DFT results

Within r²SCAN+D3(BJ), C8H8BrNO2 (P21) is found to have a lattice parameter along the a axis of 3.853 Å, a b of 9.103 Å, a cell length c of 11.83 Å, a mass per unit volume of 1.859 g cm⁻³, an average nearest-neighbor distance of 1.185 Å and an angle between the a and c axes of the conventional cell of 97.63 deg. In experiments on it, a = 3.985, b = 9.108, c = 12.141 Å (single crystal, 296 K, single-crystal X-ray diffraction, on the paper's own axes).
MgLa2CoAg (P4/mmm) was studied in r2SCAN, where its lattice parameter along the a axis equals 5.165 Å, its cell length c equals 4.986 Å, its mass per unit volume equals 5.854 g cm⁻³ and its average nearest-neighbor distance equals 2.748 Å.
Within r2SCAN, rhombohedral Mg₂Hg₃Zn₂Te₇ (R3m) ((101̄0) in-plane biaxial strain of -0.75%) is found to have a lattice parameter along the a axis of 4.544 Å, a cell length c of 77.43 Å, a mass per unit volume of 6.068 g cm⁻³, an average nearest-neighbor distance of 2.742 Å, a d_min(Zn–first shell) of 2.652 Å and a longest center-to-vertex distance in the Zn coordination polyhedron of 2.734 Å.
Within PBEsol, trigonal VTaNbN₃ (P3m1) is found to have a lattice parameter along the a axis of 3.035 Å, a cell length c of 7.414 Å, a mass per unit volume of 10.30 g cm⁻³ and an average nearest-neighbor distance of 2.126 Å.
tetragonal MnPd (P4/mmm) (under 6 GPa) was studied in PBEsol (remark: not the ground state), where its lattice parameter along the a axis equals 2.861 Å, its mass per unit volume equals 9.624 g cm⁻³, its average nearest-neighbor distance equals 2.643 Å, its d_min(Mn–first shell) equals 2.643 Å and its volumetric change equals -3.448 %. In the lab, MnPd (P4/mmm) at ambient pressure shows a = 2.877, c = 3.585 Å (diffraction).
Within PBEsol, orthorhombic Mn₂HfTeO₈ (Cmmm) (spin-polarized, FM) is found to have a lattice parameter along the a axis of 6.516 Å, a b of 6.572 Å, a cell length c of 6.237 Å, a mass per unit volume of 6.764 g cm⁻³ and an average nearest-neighbor distance of 1.948 Å.
hexagonal Ba₂AuCuAs₂ (P6̄m2) (under 6 GPa) was studied in r2SCAN, where its lattice parameter along the a axis equals 4.377 Å, its cell length c equals 8.765 Å, its mass per unit volume equals 7.823 g cm⁻³ and its average nearest-neighbor distance equals 2.793 Å.
orthorhombic Cs₄Ca₄AsPSb₂ (Aem2) (under 4.5 GPa) was studied in r2SCAN, where its lattice parameter along the a axis equals 10.07 Å, its b equals 10.08 Å, its cell length c equals 16.20 Å, its mass per unit volume equals 4.208 g cm⁻³, its average nearest-neighbor distance equals 3.104 Å and its d_min(Cs–first shell) equals 3.516 Å.
Within HSE06, In2S3 (Cc) (-1.5% uniaxial strain along [010]) is found to have a lattice parameter along the a axis of 12.31 Å, a b of 6.903 Å, a cell length c of 7.452 Å, a mass per unit volume of 4.049 g cm⁻³, an average nearest-neighbor distance of 2.453 Å and a d_min(S–first shell) of 2.440 Å. As measured, unstrained In2S3 (β, I41/amd) has a density of 4.613 g/cm³ (single crystal).
Within HSE06, tetragonal Cu₂HgSiS₄ (I4̄2m) (under 2 GPa) is found to have a lattice parameter along the a axis of 5.432 Å, a cell length c of 10.31 Å, a mass per unit volume of 5.281 g cm⁻³, an average nearest-neighbor distance of 2.226 Å, a d_min(Hg–first shell) of 2.547 Å and a longest center-to-vertex distance in the Hg coordination polyhedron of 2.547 Å. Experimentally, Cu2HgSiS4 (wurtz-stannite, Pmn21) at ambient pressure has a density of 5.218 g/cm³ (300 K, X-ray).
monoclinic RbAlP (C2/m) was studied in HSE06, where its lattice parameter along the a axis equals 10.69 Å, its b equals 3.956 Å, its cell length c equals 8.459 Å, its mass per unit volume equals 3.057 g cm⁻³, its average nearest-neighbor distance equals 2.693 Å and its angle between the a and c axes of the conventional cell equals 119.4 deg.
rhombohedral CuRh₅Al₉ (R3) (under 9 GPa) was studied in r2SCAN, where its lattice parameter along the a axis equals 7.057 Å, its cell length c equals 15.06 Å, its mass per unit volume equals 6.298 g cm⁻³, its average nearest-neighbor distance equals 2.450 Å, its d_min(Cu–first shell) equals 2.476 Å and its longest center-to-vertex distance in the Cu coordination polyhedron equals 2.762 Å.
Ca4PtAg (C2/c) was studied in r2SCAN, where its lattice parameter along the a axis equals 9.427 Å, its b equals 13.66 Å, its cell length c equals 6.702 Å, its mass per unit volume equals 4.273 g cm⁻³, its average nearest-neighbor distance equals 3.000 Å and its angle between the a and c axes of the conventional cell equals 123.4 deg.
Within PBEsol, rhombohedral AgBiTe₂ (R3m) is found to have a lattice parameter along the a axis of 4.769 Å, a cell length c of 21.84 Å, a mass per unit volume of 6.627 g cm⁻³ and an average nearest-neighbor distance of 2.836 Å. In experiments on AgBiTe2 (phase not stated), the density is 8.14 g/cm³ (X-ray density).
rhombohedral In₃Al₂P₃As₂ (R3m) was studied in r2SCAN, where its lattice parameter along the a axis equals 4.106 Å, its cell length c equals 50.46 Å, its mass per unit volume equals 4.335 g cm⁻³, its average nearest-neighbor distance equals 2.483 Å, its d_min(P–first shell) equals 2.357 Å and its longest center-to-vertex distance in the P coordination polyhedron equals 2.570 Å.
Within PBEsol, monoclinic CaCr₂S₄ (P2/m) (magnetic configuration: parallel) is found to have a lattice parameter along the a axis of 5.986 Å, a b of 3.564 Å, a cell length c of 6.569 Å, a mass per unit volume of 3.387 g cm⁻³ and an average nearest-neighbor distance of 2.427 Å.